Calculated properties

Within r2SCAN, Ti6MnC6N (space group No. 148) is found to have a mean atomic volume of 9.8 A^3/atom.
Within PBEsol, CsMoO3F (space group P-421m) is found to have a mean atomic volume of 16.3 A^3/atom.
AuTaSe (space group No. 12) was studied in r²SCAN+rVV10, where its mean atomic volume equals 19.1 A^3/atom.
Within r²SCAN+rVV10, HgBeTe2 (space group No. 33) is found to have a mean atomic volume of 27.7 A^3/atom.
FeInHf2O6 (space group No. 14) was studied in r²SCAN+U, where its mean atomic volume equals 12.8 A^3/atom.
1T-cobalt ditelluride was studied in r²SCAN+D4, where its mean atomic volume equals 22.6 A^3/atom. In experiments on CoTe2 (Pnnm), the volume is 21.60 Å³/atom (diffraction).
Within r2SCAN, PdTaBO6 (space group P42/m) is found to have a mean atomic volume of 9.3 A^3/atom.
Within r²SCAN+rVV10, Bi2PoTe2 (space group No. 12) is found to have a mean atomic volume of 35.5 A^3/atom.
RuNb2O5 (space group No. 63) was studied in r2SCAN, where its mean atomic volume equals 12.2 A^3/atom.
Tl4TiO4 (space group P21/m) was studied in r2SCAN, where its mean atomic volume equals 22.4 A^3/atom.
Within r2SCAN, Sr2MnOS3 (space group No. 36) is found to have a mean atomic volume of 23.6 A^3/atom.
Y2TiAl (space group No. 225) was studied in r2SCAN, where its mean atomic volume equals 24.8 A^3/atom.
MnFeGa2 (space group No. 139) was studied in r2SCAN, where its mean atomic volume equals 13.4 A^3/atom.
Within r2SCAN, Mn3Zn2Ge5 (space group No. 63) is found to have a mean atomic volume of 17.4 A^3/atom.
Within r²SCANh, MgGa2S4 (magnesium thiogallate) (space group No. 82) is found to have a mean atomic volume of 22.1 A^3/atom. Experiment gives MgGa2S4 (C2/c) a volume of 20.81 Å³/atom (diffraction).
Li5N (space group P42/mnm) was studied in r2SCAN, where its mean atomic volume equals 16.2 A^3/atom.